Cu3TeS3Cl (space group R3m, no. 160), (0001)-plane biaxial strain: +0.8% by SevenNet-0 (machine-learned potential) -> volume 20.7 Å³ per atom [measured: unstrained Cu3TeS3Cl (R3m): volume = 20.34 Å³/atom (293 K, diffraction)]
Cu6InAuS4 (space group R-3, no. 148), (10-10)-plane biaxial strain: -1.5% by GGA-PBEsol (remark: doubtful: the cells may differ in a second way, such as a distortion that only some of them made, so their differences needn't come from the stated change) -> density 7.191 g/cm³, mean distance to the nearest neighbour 2.404 Å, shortest distance from Cu to its first shell of neighbours 2.343 Å, longest distance from Cu to its first shell of neighbours 2.623 Å, strain normal to the (10-10) plane 1.770 %
Bi2ZrWO8 (space group C2, no. 5) by MACE-MPA-0 (machine-learned potential) -> bulk modulus 92 GPa
NbWSn2S8 (space group Cm), +1% uniaxial strain along [100] by optB88-vdW -> density of states within about 0.4 eV of the Fermi level 0.375 states/eV per atom
Ga4TeSe2S (space group P3m1) by DFT-LDA -> energy of formation -0.49 eV per atom
tetragonal BaTiO3 by GGA-PBEsol -> lowest optical phonon at the zone centre (negative if imaginary) -118.4 cm⁻¹, mean electronic relative permittivity 6.205, long-wavelength refractive index (mean over directions) 2.491, birefringence (extraordinary less ordinary index) -0.156 [measured: electronic permittivity = 5.8 (square of refractive index), refractive index = 2.365 (at 546 nm), size of the birefringence = 0.07 (single crystal)]
Sn3Se5S, 2D sheet by HSE03 -> calculated smallest direct gap 1.687 eV
TiSi (space group F-43m, no. 216), under 12 GPa pressure by GGA-PBEsol -> volume 20.2 Å³ per atom
FeNi2O3 (space group P-3m1, no. 164), (10-10)-plane biaxial strain: -0.8% by r2SCAN+rVV10 (remark: not the ground state) -> net moment 1.33 μB per atom
KAlHf2O6 (space group P4/mmm, no. 123) by SevenNet-0 (machine-learned potential) -> volume 13.4 Å³ per atom
wurtzite ZnSe, (0001)-plane biaxial strain: -1% by GGA-PBEsol -> volume 22.0 Å³ per atom [measured: unstrained ZnSe (P63mc): volume = 22.39 Å³/atom (diffraction)]
YCl3, 2D sheet by r²SCAN -> hole mass (harmonic mean over directions) 2.977 m_e
cubic AlP, (111)-plane biaxial strain: +0.8% by WC -> hole mass (harmonic mean over directions) 0.336 m_e
Hg4ZnS5 (space group R3m), -1.6% biaxial strain in the (10-10) plane by GGA-PBE -> strain normal to the (10-10) plane 1.773 %
CoFe (space group C2/m, no. 12) by SevenNet-0 (machine-learned potential) -> volume 11.5 Å³ per atom [measured: CoFe (Pm-3m): volume = 11.66 Å³/atom (diffraction)]
ReNb3S4Se4 (space group P3m1, no. 156) by PBE+D3(BJ) -> volume 19.5 Å³ per atom